Simulation summary

| Compound | Space group | System | Method | Remark | Result | experimental value |
|---|---|---|---|---|---|---|
| Y5N | R-3m | -1.5% uniaxial strain along [1-100] | PET-OMAD-S (machine-learned potential) | - | volume per atom 25.2 Å³/atom | - |
| CsGdO₂ | P6₃/mmc, #194 | (0001) plane strained biaxially by +1.5% | PBEsol | - | volume per atom 19.0 Å³/atom | - |
| Mg₂Cd₅STe₆ | Cm, #8 | +2% uniaxial strain parallel to [010] | PBEsol | - | volume per atom 32.3 Å³/atom | - |
| MnCo₂Pt₅Ni₂ | P2/m, #10 | - | r2SCAN | - | volume per atom 13.5 Å³/atom | - |
| Ga₆AsSb₅ | C222, #21 | - | PBEsol | - | ΔEf -0.14 eV per atom | - |
| C₂₆H₁₆O₂ | P2₁/c, #14 | - | r2SCAN+D3(BJ)-ATM | - | electron band mass 1.40 m₀ | - |
| Zn3Sb2 | R-3c | - | r2SCAN | - | ΔEf 0.03 eV per atom | Zn3Sb2 (phase not stated): formation enthalpy = -30.5 kJ/mol, or -0.0632 eV/atom (298 K) |
| NiNb₂S₄Se₂ | C2/m, #12 | strained +1.2% in shear between [001] and [010] | rVV10 | - | density of electronic states g(E) within roughly 0.2 eV on either side of the Fermi level 0.201 states/eV per atom; strain energy per atom 0.176 meV per atom; shear stress component 0.230 GPa | - |
| Pd₃Fe₂Co | Cm, #8 | - | PBEsol | - | net magnetization 1.40 μ_B/atom | - |
| TlRbLi₂TeSe | Pm, #6 | (001) plane strained biaxially by +3% | PBEsol | - | cell parameter a 7.893 Å; cell parameter along the b axis 4.758 Å; lattice constant c 18.28 Å; ρ 4.937 g cm⁻³; nearest-neighbor distance averaged over all atoms 2.887 Å; shortest Te–neighbor distance in the first coordination shell 2.758 Å | - |
| Na₂LaYTe₄ | P2/m, #10 | - | r2SCAN | - | ΔEf -1.63 eV per atom | - |
| Sr₂TeCl₂ | R3̄m, #166 | - | r2SCAN+rVV10 | - | calculated min. direct gap 3.470 eV | - |
| UPd₂Pb₂ | I4/mmm, #139 | - | r2SCAN | - | ΔEf -0.17 eV per atom | - |
| SnNi₂SeS₂ | C2/m, #12 | - | r2SCAN | - | density of electronic states g(E) within roughly 0.4 eV on either side of the Fermi level 0.505 states/eV per atom | - |
| V4Pd5Pt3 | C2 | - | PET-OMat-S (machine-learned potential) | - | volume per atom 14.5 Å³/atom | - |
| silver dimolybdate | P1̄, #2 | ε_biax = +2% in the (100) plane, all other strains zero | r2SCAN+rVV10 | - | electron band mass 1.94 m₀ | - |
| Pd₁₀CdGaAs₂ | Pmmm, #47 | (100) plane strained biaxially by +1% | r2SCAN | - | cell parameter a 3.933 Å; cell parameter along the b axis 7.054 Å; lattice constant c 8.051 Å; ρ 10.38 g cm⁻³; nearest-neighbor distance averaged over all atoms 2.571 Å; shortest Cd–neighbor distance in the first coordination shell 2.827 Å | - |
| PbVO₃ | P2₁/m, #11 | alternating spin-up and spin-down (010) planes | PBEsol | - | volume per atom 14.7 Å³/atom | PbVO3 (P4mm): volume = 13.49 Å³/atom (293 K, diffraction) |
| Cu4AlInS6 | Cm | +2% uniaxial strain along [001], other dimensions held | HLE17 | - | density of electronic states g(E) within roughly 0.4 eV on either side of the Fermi level 0.589 states/eV per atom | - |
| Sr₂Au₂Bi | Immm, #71 | - | MACE-MPA-0 (machine-learned potential) | doubtful: it relaxed to a cell whose proportions differ from the given one's by over 8% | Debye temperature (elastic) 145.1 K | - |
| CrCu₃ | Pm3̄m, #221 | - | WC | not the ground state | ΔEf 0.28 eV per atom | - |
| C4H10N2Se4 | P21/c | - | r2SCAN+D3(BJ) | - | volume per atom 12.0 Å³/atom | - |
| Ni₂CoCuSn₄ | P3̄m1, #164 | - | SCAN+rVV10 | - | density of electronic states g(E) within roughly 0.2 eV on either side of the Fermi level 0.563 states/eV per atom | - |
| In2CaGe | Fm-3m | - | OFR2 | - | ΔEf -0.11 eV per atom | - |
| Hf3ZrS5Te3 | P3m1 | - | MS-PBEl | - | density of electronic states g(E) within roughly 0.4 eV on either side of the Fermi level 0.264 states/eV per atom | - |
| Co4NiCu | P-6 | - | vdW-DF2 | doubtful: it includes the strain energy of another functional's geometry | ΔEf 0.16 eV per atom | - |
| V₃Mn₄Si | Pmmm, #47 | - | PBEsol | - | net magnetization 0.09 μ_B/atom | - |
| Ru₂NiPtSi₂ | P4/mmm, #123 | - | rMS-RPBEl | - | volume per atom 12.7 Å³/atom | - |
| hexaiododisilane | R3̄, #148 | - | r2SCAN+D3(BJ) | - | direction-averaged hole mass mh (harmonic mean) 1.352 m₀; polycrystalline shear modulus in the Voigt-Reuss-Hill approximation 4.99 GPa; VRH Young's modulus 12.25 GPa; elastic stiffness constant C11 16.89 GPa; elastic stiffness constant C12 4.10 GPa | - |
| ordered Sn₀.₅Ge₀.₅SSe | Cm, #8 | ε_biax = +2% in the (100) plane, all other strains zero | r2SCAN+D3(BJ) | - | strain energy per atom 9.045 meV per atom; mean in-plane stress (negative in compression) 3.134 GPa | - |
| PdIn₂Br₄Cl₂ | I4/mmm, #139 | -1.5% uniaxial strain parallel to [001] | PBEsol | - | strain energy per atom 0.285 meV per atom; tension-positive uniaxial stress -0.183 GPa | - |
| PtCu₃ | Pmm2, #25 | - | r2SCAN | doubtful: two programs disagree under PBEsol | ρ 12.66 g cm⁻³ | - |